First-principles data

Task: estimate the r2SCAN result for Gd3InO6 (space group Ia-3, no. 206).
Answer: cell volume per atom 15.1 Å³/atom

Q: What does r2SCAN give for ordered PbZr0.6Ti0.4O3 (space group Cm, no. 8)?
A: The cell volume per atom is 13.8 Å³/atom.

Task: estimate the r2SCAN result for TbHTe (space group P-6m2, no. 187).
Answer: cell volume per atom 19.7 Å³/atom

Task: estimate the r2SCAN result for Ba2Ag2Sn (space group Immm, no. 71).
Answer: cell volume per atom 31.1 Å³/atom

Task: estimate the PBEsol result for La10Sn4O3 (space group I4/mmm, no. 139).
Answer: cell volume per atom 26.3 Å³/atom

Q: What does r2SCAN give for LaHgSn2 (space group P4/mmm, no. 123)?
A: The cell volume per atom is 27.0 Å³/atom.

Task: estimate the r2SCAN+U+rVV10 result for Gd2W4O15 (space group P21/c, no. 14).
Answer: cell volume per atom 15.9 Å³/atom

When CdGa2Te4 (I-4) is measured, the volume is 31.32 Å³/atom (diffraction).
Task: estimate the r2SCAN+rVV10 result for defect chalcopyrite CdGa2Te4 (space group I-4).
Answer: cell volume per atom 32.0 Å³/atom

When Tl3TaS4 (I-43m) is measured, the volume is 28.20 Å³/atom (diffraction).
Task: estimate the r2SCAN result for Tl3TaS4 (space group I-43m, no. 217).
Answer: cell volume per atom 29.1 Å³/atom

Task: estimate the r2SCAN result for HfCuGeAs (space group P4/nmm, no. 129).
Answer: cell volume per atom 16.3 Å³/atom

Task: estimate the r2SCAN result for Mn4Fe2Ga3 (space group I4/mmm, no. 139).
Answer: cell volume per atom 13.7 Å³/atom

Q: What does r2SCANh give for Rb2Ta4O11 (space group R-3c, no. 167)?
A: The cell volume per atom is 12.6 Å³/atom.

Task: estimate the r2SCAN result for SrZnCl4 (space group I41/a).
Answer: cell volume per atom 25.4 Å³/atom

Task: estimate the r2SCAN result for TiCo6Ge6 (space group P6/mmm, no. 191).
Answer: cell volume per atom 12.6 Å³/atom

Q: What does r2SCAN+rVV10 give for ordered In0.25Ga0.75Te (space group P63mc, no. 186)?
A: The cell volume per atom is 31.7 Å³/atom.

Q: What does r2SCAN give for Mg2GeSiN4 (space group I-42m)?
A: The cell volume per atom is 11.0 Å³/atom.

Q: What does r2SCAN give for Li11ZrAs5 (space group Cm, no. 8)?
A: The cell volume per atom is 17.4 Å³/atom.

Task: estimate the r2SCAN result for Y2MgPd3 (space group P-3m1, no. 164).
Answer: cell volume per atom 19.8 Å³/atom

Q: What does r2SCAN give for V5P2N (space group Pbam, no. 55)?
A: The cell volume per atom is 11.4 Å³/atom.

Task: estimate the r2SCAN result for BaMg5As4 (space group P-3m1, no. 164).
Answer: cell volume per atom 24.0 Å³/atom

Q: What does r2SCAN give for Ni5Ir (space group C2/m)?
A: The cell volume per atom is 11.3 Å³/atom.

Task: estimate the r2SCAN result for Ti3InC2 MAX phase.
Answer: cell volume per atom 13.4 Å³/atom

Task: estimate the r2SCAN+U result for TlNi2SbO6 (space group R3, no. 146).
Answer: cell volume per atom 11.4 Å³/atom

Q: What does HSE06 give for Sc3SbO7 (space group P21, no. 4)?
A: The cell volume per atom is 11.5 Å³/atom.